DFT results

According to DFT-LDA, RbMgN3O6 [#146] has a volume of 11.6 Å³/atom. At the HSE06 hybrid DFT level, MgPd2Ag3 [#191] shows a volume of 18.9 Å³/atom. According to optB88-vdW, SnSe [I4/mmm] (at 2 GPa) has a volume of 27.7 Å³/atom. Experimentally, SnSe (Fm-3m) at ambient pressure has a volume of 27.27 Å³/atom (diffraction). According to AM05, ordered Mg0.5Zn0.5S [#160] ((0001)-plane biaxial strain: -4.5%) has a volume of 19.8 Å³/atom. According to AM05+SOC, Rb2CaMgAs2 [#115] has a volume of 31.5 Å³/atom. According to DFT (PBEsol), SrMgZn2Ge2 [#164] has a volume of 20.2 Å³/atom. According to PET-OMat-S (machine-learned potential), CrFe4Pt [#216] has a volume of 12.5 Å³/atom. According to HSE06 hybrid DFT, CsLiSnBr4Cl2 [#5] ((001)-plane biaxial strain: -1%) has a volume of 36.1 Å³/atom. At the SCAN level, ordered AlAs0.5Sb0.5 [#31] shows a volume of 25.9 Å³/atom. According to DFT (PBEsol), ordered Ga0.4Al0.2In0.4As [#160] has a volume of 24.9 Å³/atom. At the MACE-MPA-0 (machine-learned potential) level, TaCoIr2 [#119] shows a volume of 14.3 Å³/atom. According to r2SCAN meta-GGA, Sc3Si2 [#127] has a volume of 19.4 Å³/atom. At the DFT-LDA level, ordered In0.4Al0.6As0.8Sb0.2 [#160] shows a volume of 25.7 Å³/atom. At the r2SCAN meta-GGA level, Ti3MoSi2 [#42] (-1% [010] uniaxial strain) shows a volume of 15.0 Å³/atom. At the MS0 level, L12 NbRh3 ((111)-plane biaxial strain: -2%) shows a volume of 13.9 Å³/atom. In the lab, unstrained NbRh3 (Pm-3m) shows a volume of 14.34 Å³/atom (diffraction). According to r2SCAN meta-GGA, Ba4Zn [#139] has a volume of 52.5 Å³/atom.